1. Tl4C2Te5Se in No. 5: vdW-DF harmonic mean of the directional hole effective masses 0.639 m0
2. hafnium vanadium oxide (HfVO4) in No. 12, +0.8% equibiaxial strain in (001): GGA-PBEsol largest atomic spin magnetic moment 0.967 μ_B, energy relative to the unstrained structure 1.420 meV per atom, average of the two in-plane principal stresses (tension taken as positive) 2.505 GPa
3. Sn2TiO4 in P42/mbc, +3% uniaxial strain along [110], other dimensions held: mBEEF harmonic mean of the directional hole effective masses 0.962 m0
4. calcium molybdenum tungsten oxide (Ca6MoWO12) in No. 148, uniaxially strained by +3% along [11-20]: PET-OMAD-S (machine-learned potential) volume per atom 13.8 Å3/atom
5. tetragonal zirconium oxide sulfide in No. 129: PET-OMat-S (machine-learned potential) volume per atom 13.9 Å3/atom; vs lab value: ZrOS (P213): volume = 15.40 Å³/atom (diffraction)
6. Pb5HgSeTe5 in No. 156: GGA-PBEsol CBM effective mass 0.16 m0
7. magnesium cadmium zinc sulfide (MgCdZn4S6) in No. 8: GGA-PBEsol formation energy from the elements -0.88 eV per atom
8. Hf4SnS9Te in No. 156: rev-vdW-DF2 volume per atom 22.9 Å3/atom